Co(H2PO2)Cl·H2O (Pbca): theory against experiment

### Volume
| source | value | notes |
|---|---|---|
| r²SCAN+rVV10 | 11.07 Å³/atom | calculated |
| r²SCAN+U+rVV10 | 11.17 Å³/atom | calculated |
| r²SCAN | 11.56 Å³/atom | calculated |
| measured | 11.50 Å³/atom | diffraction |